According to DFT-PBE, a neutral missing N atom (v_N) (site 1 of 2) in ordered Ga0.5Al0.5N (space group Pmc2_1) (vs. pure elements, 32 atoms/cell) has an E_form of 4.6 eV. According to HSE06@PBE, the Al3P2As(100) surface (space group I-4m2) (thickness t = 7.9 Å) has a calculated minimum direct band gap of 2.443 eV. At the DFT-PBE level, manganese ditelluride (space group Pa-3) shows a cell parameter a of 6.678 Å. Measurements on it find a = 6.95 Å (C2 (pyrite type), diffraction). According to revPBE, ordered Mo0.25W0.75O2 (space group P-6m2) (remark: doubtful: it includes the strain energy of another functional's geometry) has a formation enthalpy of -1.9 eV/atom. At the DFT-PBEsol level, a two-dimensional crystal of ordered WTe0.75S1.25 (remark: doubtful) shows a workfunction of 5.1 eV. According to DFT-PBEsol, a neutral Ta interstitial (Ta_i) in PbTaS2 (space group P6_3/mmc) (calculated in a cell of 32 atoms) has a density of electronic states g(E) within roughly 0.4 eV on either side of the Fermi level of 0.330 states/eV per atom. According to PET-MAD-S 1.6 (machine-learned potential), a neutral Pt vacancy (11-fold site) in Pt2Si (space group P31m) (27-atom cell, Pt-rich) has an E_form of 0.3 eV. At the hybrid DFT (HSE06) level, the ordered Sc0.5In0.5N(110) surface (space group P4/mmm) (thickness t = 6.9 Å) shows a calculated minimum direct band gap of 1.238 eV. According to DFT-PBE, the TiHf2CN2(010) surface (space group Imm2) (thickness t = 4.5 Å) has a specific surface energy of 1.6 J/m2. At the DFT (LDA) level, CdPbTe2 (space group R-3m) (remark: without LO-TO splitting) shows a highest-frequency Γ mode without LO–TO splitting of 116 cm⁻¹. According to PBE+D3, the (10-10) surface of 4H-SiC (space group P63mc) (5.3 Å film, hydrogen-capped) has an IP of 5.1 eV. At the HSE06@PBE level, the cinnabar cadmium(II) telluride(10-10) surface (space group P3_121) (thickness t = 17.0 Å) shows an electron affinity (EA) of 3.8 eV. As measured, CdTe (zinc blende, F-43m) has an electron affinity of 4.28 eV (300 K). At the vdW-DF-cx level, a two-dimensional crystal of SnZrSe4 (space group P2/m) (layer count 1) shows a workfunction of 5.9 eV. According to hybrid DFT (HSE06), the (11-20) surface of CdHgSSe (space group R3m) (6.4 Å film) has an IP of 6.1 eV. According to PET-OMat-S (machine-learned potential), NiPdSi2 (space group Pmc2_1) has an atomic volume of 14 A^3/atom. According to DFT-PBE, Ba2Mg3HfZrCo2 (space group Pm) has a density of electronic states g(E) within roughly 0.4 eV on either side of the Fermi level of 0.854 states/eV per atom and a formation energy referenced to the P2/m phases of Ba2Mg3Zr2Co2 and Ba2Mg3Hf2Co2 of 0.349 meV/atom. At the DFT (LDA) level, the SnPbSSe(11-20) surface (space group R3m) (thickness t = 8.5 Å) shows an electron affinity (EA) of 3.9 eV. According to DFT-PBEsol, the B1 vanadium(IV) carbide(001) surface (thickness t = 6.2 Å) has a workfunction of 4.1 eV. In experiments on VC (Fm-3m), the work function is 3.85 eV (298 K). According to DFT-PBE, the wurtzite cadmium monosulfide(11-20) surface (space group P6_3mc) (thickness t = 8.4 Å) has an electron affinity (EA) of 4.3 eV. In the lab, CdS (P63mc) shows an electron affinity of 4.5 eV. According to DFT-PBE, ordered Sr0.5Ca0.5TiO3 (space group I-42m) has an atomic volume of 12 A^3/atom. According to DFT-PBE, a neutral missing N atom (v_N) (site 1 of 6) in ordered Hf1.5Zr0.5NbN3 (space group P3m1) (calculated in a cell of 36 atoms) has a density of electronic states g(E) within roughly 0.4 eV on either side of the Fermi level of 0.345 states/eV per atom. At the PBE0@PBE level, a sheet of β-GaSe (space group P63/mmc) (3 layers) shows a calculated band gap of 2.6 eV. Measurements on GaSe (P63/mmc) find a band gap of 2.3 eV (film, 3 layers, 77 K, scanning tunnelling spectroscopy). According to r2SCAN+D3(BJ), the CaSiGe(11-20) surface (space group R3m) (thickness t = 5.8 Å) has a workfunction of 3.6 eV. At the DFT-PBE level, the Al3PAs2(010) surface (space group Cc) (thickness t = 6.0 Å) (remark: doubtful: it includes the strain energy of another functional's geometry) shows a specific surface energy of 0.9 J/m2. At the PET-OMAD-S (machine-learned potential) level, the SnGe2Te3(010) surface (space group Cm) (thickness t = 4.3 Å) (remark: doubtful) shows a specific surface energy of 0.3 J/m2. According to DFT-PBE, the Cu6Pt(100) surface (space group C2/m) (thickness t = 12.9 Å) has a specific surface energy of 1.4 J/m2. At the DFT-PBEsol level, the HfTi2CN2(010) surface (space group Imm2) (thickness t = 8.7 Å) shows an average nearest-neighbour interatomic distance of 2.077 Å, a vertical distance between the film's topmost and bottommost nuclei of 6.615 Å and a minimum interatomic distance of 1.989 Å. According to DFT-PBE, a sheet of Ge5SiAsP5 has a cell parameter a of 3.658 Å, a b-axis length of 21.46 Å and an out-of-plane distance between the outermost atoms of 5.007 Å. At the DFT-PBE level, the ordered TiGa0.5Al0.5(110) surface (space group P4/mmm) (thickness t = 6.0 Å) shows an average nearest-neighbour interatomic distance of 2.775 Å, a vertical distance between the film's topmost and bottommost nuclei of 4.196 Å and a minimum interatomic distance of 2.764 Å. At the DFT-PBEsol level, Mg2YbSb2 (space group P-3m1) shows a cell parameter a of 4.623 Å, a lattice parameter c of 7.412 Å, a density ρ of 5.630 g cm⁻³, an average nearest-neighbour interatomic distance of 2.910 Å and a minimum interatomic distance of 2.837 Å. Experimentally, it has a = 4.65, c = 7.54 Å (X-ray diffraction). According to PBE+D3(BJ), a two-dimensional crystal of CdI2-type vanadium(IV) telluride (layer count 1) has a cleavage energy Ecl of 0.6 J/m2. According to DFT-PBEsol, a neutral Mo vacancy in MoSiC2 (space group P63mc) (32-atom cell, from the pure elements) has an E_form of 2.8 eV.